First-principles data

Ba7CaZr8O24 [Pm-3m, no. 221]
functional: rigid-ion Morse (force field)
bulk modulus: 181 GPa

Al2Cu [P-3m1, no. 164], (0001) plane strained biaxially by +2.4%
functional: DFT-PBE
remark: doubtful
mean magnitude of the group velocity on the Fermi surface: 9.772 10⁵ m/s
E(ε) − E(0): 9.271 meV atom⁻¹

Li2PdO2 [Immm, no. 71], -1.5% [010] uniaxial strain
functional: DFT-PBEsol
E(ε) − E(0): 1.140 meV atom⁻¹
uniaxial stress (+ tensile, − compressive): -2.009 GPa

zinc-blende ZnS [F-43m], -1% biaxial strain in the (001) plane
functional: DFT-PBE
mean atomic volume: 20.5 Å³/atom
experimental value: unstrained ZnS (F-43m): volume = 19.84 Å³/atom (diffraction)

W2Mo2S5Se3, sheet
functional: DFT-HSE06
remark: doubtful
electron affinity: 3.73 eV

ScH2F [P4/mmm, no. 123]
functional: WC
calculated lowest direct band-gap energy E_dir: 2.092 eV

BaTe2 (barium ditelluride) [I4/mcm, no. 140], (001) plane strained biaxially by +1%
functional: DFT-r2SCAN
calculated lowest direct band-gap energy E_dir: 1.526 eV

CdZnF4 [Cmmm, no. 65], 6 GPa
functional: GW (G0W0 from PBE)
calculated Eg: 6.17 eV

YAl3O6 [R-3, no. 148]
functional: r2SCAN+rVV10
calculated Eg: 5.60 eV

CrMo3O12 [Pm, no. 6], -0.5% [010] uniaxial strain
functional: rVV10
unit-cell edge length a: 3.995 Å
b-axis length: 3.631 Å
length of lattice vector c: 13.98 Å
D_calc: 4.355 g/cm³
mean nearest-neighbor separation: 1.746 Å
shortest O nearest-neighbour distance: 1.579 Å

NaAgNb2O6 [R3, no. 146], 2 GPa
functional: DFT-r2SCAN
calculated lowest direct band-gap energy E_dir: 2.242 eV

CaNiSi2O6 clinopyroxene
functional: rigid-ion Morse (force field)
mean atomic volume: 11.2 Å³/atom
experimental value: volume = 10.88 Å³/atom (diffraction)

BAlAsN [P3m1]
functional: DFT-PBEsol
stiffness matrix element C13: 51.91 GPa
stiffness matrix element C33: 342.1 GPa
stiffness matrix element C44: 68.17 GPa
VRH Poisson's ratio: 0.227
polycrystalline longitudinal sound velocity: 8.239 km s⁻¹
aggregate shear-wave velocity VS: 4.897 km s⁻¹

NbWSi4 [C2/m, no. 12]
functional: PET-OMAD-S (machine-learned potential)
lowest zone-center optical phonon frequency (negative if imaginary): 166.7 cm⁻¹

NiAgCu2 [P4/mmm, no. 123]
functional: DFT-PBEsol
remark: doubtful: it includes the strain energy of another functional's geometry
formation energy from the elements: 0.15 eV/atom

BaLa2ZrO6 [P2_1/c, no. 14], -3% [010] uniaxial strain
functional: DFT-PBEsol
effective mass of electrons: 0.65 m0

Pt2ZrTiS8, isolated sheet, lattice parameters set to Hf2ZrTiS8 values
functional: HSEsol
ionization potential: 6.94 eV

Ti2N2O [Cmc2_1, no. 36]
functional: mBJ
remark: doubtful
harmonic average of the effective mass of holes over crystal directions: 2.463 m0

Li2PbSi [P6_3/mmc, no. 194], 2 GPa
functional: DFT-PBEsol
remark: doubtful
density of states within about 0.2 eV of the Fermi energy: 0.343 states/eV per atom

NaLaSn2O6 [Imm2, no. 44], 12 GPa
functional: DFT-PBE
mean atomic volume: 12.4 Å³/atom

Ge5Si3 [P3m1, no. 156]
functional: DFT-PBEsol
formation energy from the elements: 0.02 eV/atom

CoZnAsBr [R3m], +2.4% biaxial strain in the (0001) plane, other dimensions held
functional: PET-MAD-S 1.6 (machine-learned potential)
E(ε) − E(0): 7.574 meV atom⁻¹
average in-plane stress (tensile positive): 2.421 GPa

WMoO6 [Pmm2, no. 25]
functional: DFT-PBEsol
lowest zone-center optical phonon frequency (negative if imaginary): -287.5 cm⁻¹

AgAu4Pd [P-6m2, no. 187], 12 GPa
functional: DFT-PBEsol
mean atomic volume: 16.0 Å³/atom